Calculated properties

Formula & Space group & System & measured & Functional & Remark & Result \\
\hline
ordered GaAs0.5Sb0.5 & P3m1, no. 156 & cell parameters taken from Al2AsSb & - & WC & - & elastic constant C44 26.71 GPa; Poisson's ratio (Hill average) 0.256; longitudinal speed of sound in a polycrystal 4.318 km/s; transverse speed of sound in a polycrystal 2.473 km/s; elastic Debye temperature 274.8 K \\
wurtzite boron nitride & - & ε_biax = +1% in the (11-20) plane & unstrained BN (w-BN, P63mc): a = 2.55, c = 4.213 Å (298 K, X-ray structural analysis); unstrained BN (wurtzite, P63mc): density = 3.48 g/cm³ (300 K) & DFT (PBEsol) & - & lattice constant a 2.560 Å; lattice constant c 4.247 Å; density 3.439 g/cm³; mean distance to the nearest neighbour 1.564 Å; shortest distance from B to its first shell of neighbours 1.564 Å; longest distance from B to its first shell of neighbours 1.591 Å \\
Zn2SSe & R3m & +1.6% uniaxial strain along [0001], other dimensions held & - & DFT (PBE) & - & energy relative to the unstrained cell 1.796 meV/atom; uniaxial stress, positive in tension 1.573 GPa \\
ordered Hf0.4Zr0.6O2 & R-3m, no. 166 & at 7.5 gigapascals & - & DFT (PBE) & - & hole mass (harmonic mean over directions) 0.724 m_e \\
rhodochrosite (MnCO3) & R-3c & spins ferromagnetic & MnCO3 (R-3c): volume = 10.29 Å³/atom (295 K, diffraction) & DFT (PBE) & - & volume 10.6 Å³ per atom \\
In2Au2O3S3 & C2, no. 5 & under biaxial strain of +2% in the (100) plane, other dimensions fixed & - & HSE06@PBE & - & computed band gap 0.88 eV \\
MgCdZn2O4 & Amm2, no. 38 & +0.75% [010] uniaxial strain & - & DFT (PBE) & - & volume 14.1 Å³ per atom \\
Zn7S6Se & Imm2, no. 44 & ε_biax = -0.5% in the (001) plane & - & MACE-MPA-0 (machine-learned potential) & - & energy relative to the unstrained cell 0.244 meV/atom; mean in-plane stress, positive in tension -0.382 GPa \\
yttrium niobate & P2/c, no. 13 & ε_biax = +2.4% in the (001) plane & unstrained YNbO4 (C2/c): band gap = 4.1 eV (powder, absorption edge and luminescence excitation) & optB86b-vdW & - & computed band gap 3.39 eV \\
CoAg3 & Cmmm, no. 65 & - & - & DFT (PBEsol) & - & energy of formation 0.30 eV per atom \\
ordered RuGe0.75Si0.25 & R3, no. 146 & - & - & PET-OMat-S (machine-learned potential) & - & elastic constant C44 63.10 GPa; Poisson's ratio (Hill average) 0.311; longitudinal speed of sound in a polycrystal 5.353 km/s; transverse speed of sound in a polycrystal 2.804 km/s; elastic Debye temperature 384.8 K \\
Pb2ScBiO6 & P4/mmm, no. 123 & - & - & PW91 & doubtful: it includes the strain energy of another functional's geometry & energy of formation -1.54 eV per atom \\
BaAlGe & P-6m2, no. 187 & ε_biax = +0.75% in the (0001) plane & - & PET-OMAD-S (machine-learned potential) & - & energy relative to the unstrained cell 1.168 meV/atom; mean in-plane stress, positive in tension 0.885 GPa \\
VFe6Co5 & Cmmm & +2.25% shear strain between [100] and [010] & - & DFT (PBE) & doubtful & net moment 1.91 μB per atom \\
Nb2TaMoP4 & P-6m2, no. 187 & - & - & r2SCAN+rVV10 & - & density of states within about 0.4 eV of the Fermi level 0.315 states/eV per atom \\
ScTi6Nb & P-6m2, no. 187 & sheared by +1.5% between the [1-100] and [0001] axes & - & DFT (PBEsol) & - & density of states within about 0.2 eV of the Fermi level 1.122 states/eV per atom; energy relative to the unstrained cell 0.428 meV/atom; shear stress 0.517 GPa \\
Pb2SnTiO6 & Fm-3m, no. 225 & at 3 gigapascals & - & HSE06 hybrid DFT & - & computed smallest direct gap 4.270 eV \\
NiZnTi2O6 & R3 & -3% uniaxial strain along [1-100], other dimensions held & - & DFT (PBEsol) & - & largest spin moment on one atom 1.477 μB; energy relative to the unstrained cell 10.41 meV/atom; uniaxial stress, positive in tension -10.77 GPa \\
indium phosphide & - & - & band gap = 1.42 eV (Varshni fit to 0 K) & HSEsol & - & computed band gap 1.29 eV \\
AlBP2 & P-4m2 & - & - & DFT (PBE) & - & shear modulus (Hill average) 75.73 GPa; Young's modulus (Hill average) 184.7 GPa; elastic constant C11 216.1 GPa; elastic constant C12 29.19 GPa; elastic constant C13 68.52 GPa \\
Ga4PbSi & R3m, no. 160 & +2% [0001] uniaxial strain & - & PET-OMat-S (machine-learned potential) & - & volume 22.4 Å³ per atom \\
LiAg2Al & P4/mmm, no. 123 & ε_biax = +0.5% in the (001) plane & - & DFT (PBE) & - & lowest optical phonon at the zone centre (negative if imaginary) 81.21 cm⁻¹ \\
Nb5Si3 & P63/mcm & - & Nb5Si3 (I4/mcm): formation enthalpy = -108 kcal/mol (298 K) & DFT-LDA & - & energy of formation -0.63 eV per atom \\
PbGeO2 & P4/nmm, no. 129 & - & - & rev-vdW-DF2 & - & mean electron mass 0.37 electron masses \\